DFT results

According to r2SCAN meta-GGA, CrFe5 in No. 65 has a Cr local moment of -2.26 μ_B.
According to r2SCAN meta-GGA, RbLiAmO3 in No. 63 has an Am local moment of 4.75 μ_B.
According to r2SCAN+U, Ba2ScMoO6 in P42/mnm has a Mo local moment of 0.53 μ_B.
Measurements on Ru2FeSn (Fm-3m) find an ordered moment of 0.4 μB (for Ru, 15 K, neutron powder diffraction) and an ordered moment of 3.16 μB (for Fe, at 15 K, by neutron diffraction, on a powder). At the r2SCAN meta-GGA level, Ru2FeSn in No. 225 shows a Ru local moment of 0.56 μ_B and a Fe local moment of 3.35 μ_B.
According to r2SCAN+rVV10, C9H6CoN6O2 in C2/m has a Co local moment of 2.51 μ_B and an O local moment of 0.04 μ_B.
At the r2SCAN+U level, quadruple perovskite EuCu3Mn4O12 shows a Eu local moment of -6.14 μ_B, a Cu local moment of -0.64 μ_B, a Mn local moment of 2.84 μ_B and an O local moment of -0.09 μ_B.
According to r2SCAN+U, Cr2RhPuO8 in No. 65 has a Cr local moment of 2.26 μ_B, a Rh local moment of -0.31 μ_B and a Pu local moment of 2.46 μ_B.
According to r2SCAN+rVV10, Tl3InNp2S6 in No. 12 has an In local moment of 0.03 μ_B and a Np local moment of 3.61 μ_B.
At the r2SCAN meta-GGA level, MgMn3Fe3P4 in No. 187 shows a Mn local moment of 2.83 μ_B and a Fe local moment of 1.02 μ_B.
According to r2SCAN meta-GGA, V3CrRu4 in Pmmm has a Cr local moment of 2.83 μ_B.
At the r2SCAN meta-GGA level, Sr2CaPtO6 in No. 14 shows a Pt local moment of 0.62 μ_B.
At the r2SCAN+rVV10 level, K2Au2USe4 in No. 12 shows a U local moment of 2.04 μ_B.